Computed values

Task: estimate the PET-OMAD-S (machine-learned potential) result for TeO3 (space group R-3c).
Answer: volume 12 Å³ per atom
As measured, it has a volume of 11.35 Å³/atom (diffraction).

Q: What does N12 give for ZnSc2InN (space group P4/mmm)?
A: The volume is 16 Å³ per atom.

Q: What does DFT-PBEsol give for RbAuSeO2 (space group C2/c, no. 15)?
A: The volume is 22 Å³ per atom.

Task: estimate the DFT-r2SCAN result for kesterite copper zinc tin sulphide.
Answer: volume 20 Å³ per atom
Experimentally, it has a volume of 20.02 Å³/atom (293 K, diffraction).